Calculated properties

compound, space group, theory, remark, result, experimental value
Al4NAs3, I-42m, PBE, doubtful, hole effective mass (harmonic mean over directions) 0.582 mₑ, -
beta-NaS, P63/mmc, PBEsol, -, enthalpy of formation -0.85 eV/atom, "formation enthalpy = -398 kJ/mol for Na2S2 (powder, 298.15 K, experimental value quoted from the National Bureau of Standards tables)"